Computed values

[HSE] GeI2 (germanium diiodide) (space group P6_3mc, No. 186): computed band gap Eg = 2.59 eV; vs experiment: GeI2 (P-3m1): band gap = 2.59 eV (optical measurement)
[GGA-PBEsol] KSbTe2 (space group R3m): lowest Γ-point phonon frequency excluding acoustic modes (imaginary reported as negative) = 74.90 cm⁻¹